Simulation summary

[DFT (PBEsol)] hcp Li, (0001)-oriented surface, d_slab = 7.6 Å: DOS near EF (about ±0.2 eV) = 0.531 states/eV per atom
[PBE+D3(BJ)] InGaAl2N4 [P-42m], neutral In vacancy, 32-atom cell, from the pure elements: formation enthalpy = 5.88 eV
[DFT (PBEsol)] InCl [Cmcm], (001)-oriented surface, d_slab = 13.4 Å: electron affinity = 3.43 eV
[MACE-MPA-0 (machine-learned potential)] TiSiC2 [P63mc], neutral V_C (next to 3 Si and 1 Ti), 32-atom simulation cell, with respect to the elemental phases: formation enthalpy = 1.18 eV
[DFT-LDA] Co2Pd [P-3m1], Ni_Co, substitution level 1/18: substitutional energy = -0.05 eV
[HSEsol] GaAlO3 [R32]: calculated energy band gap = 5.86 eV [observed: GaAlO3 (alloy, R-3c): band gap 6.45 eV (film, XPS energy-loss onset)]
[HSE06@PBE] MgZn3O4 [Pmm2], neutral V_O (next to 1 Mg and 3 Zn), 32-atom supercell at -1% (001) epitaxial strain: calculated maximum gap around the Fermi energy = 3.080 eV, calculated ε(lowest unoccupied) − ε(highest occupied) = 3.080 eV [observed: Mg0.25Zn0.75O (alloy, wurtzite, P63mc): band gap 3.8 eV (film, 300 K, optical absorption)]
[PW91] rock-salt ScP [Fm-3m], (001)-oriented surface, d_slab = 5.3 Å (remark: doubtful: it includes the strain energy of another functional's geometry): surface energy per unit area = 0.72 J m-2
[optB88-vdW] TiN: DOS near EF (about ±0.4 eV) = 0.425 states/eV per atom
[MACE-MPA-0+D3(BJ) (machine-learned potential)] HgCdSeTe [Pmm2]: average volume per atom = 32.2 A^3/atom
[PET-MAD-S 1.6 (machine-learned potential)] Ta3V2C5 [Immm]: bulk modulus B = 247 GPa
[r2SCAN+D3(BJ)] Mo4Se5S3 [Cm], two-dimensional structure, 1 monolayer: calculated Eg^dir = 1.649 eV
[RPBE+D3] CuAl [P4/mmm], (110)-oriented surface, d_slab = 6.2 Å (remark: doubtful: it includes the strain energy of another functional's geometry): surface energy per unit area = 1.63 J m-2
[DFT (PBE)] Ag2P2Te5S [C2]: density = 5.408 g/cc, average nearest-neighbor distance = 2.504 Å, lattice constant a = 12.06 Å, lattice parameter b = 7.835 Å, unit-cell parameter c = 7.489 Å, angle β between the conventional lattice vectors a and c = 124.7 degrees
[LAK] HfPtS2Se2 [Pm], Br_Se (next to 2 Hf and 1 Pt), substitution level 1/8 (remark: doubtful: it includes the strain energy of another functional's geometry): substitutional energy = -0.38 eV
[PBE+D3(BJ)] Ga6Se5S, sheet (remark: doubtful): valence band maximum below the vacuum level = 5.63 eV